Computed values

GaVO4 (space group Pmc21), -3% biaxial strain in the (001) plane; PET-MAD-S 1.6 (machine-learned potential); V/N 11 Å3/atom
Si5C3Ge2 (space group Imm2), at 6 GPa; DFT-PBE; V/N 14 Å3/atom
cubic perovskite BaTiO3, -1% biaxial strain in the (111) plane; rigid-ion Morse (force field); V/N 13 Å3/atom; vs observed: unstrained BaTiO3 (Pm-3m): volume = 13.14 Å³/atom (298 K, diffraction)
GeSb2Se4 (space group I-4m2); LAK; V/N 28 Å3/atom
Co2NiSi6 (space group P-3m1), +2.4% uniaxial strain along [0001]; MACE-MPA-0 (machine-learned potential); V/N 13 Å3/atom
SbTe4 (space group P4/mcc); DFT-PBEsol; V/N 32 Å3/atom
GaSb; DFT-r2SCAN; V/N 29 Å3/atom
PbHfO3 (space group P4mm); DFT-r2SCAN; V/N 14 Å3/atom; vs observed: PbHfO3 (Pbam): volume = 14.10 Å³/atom (100 K, diffraction)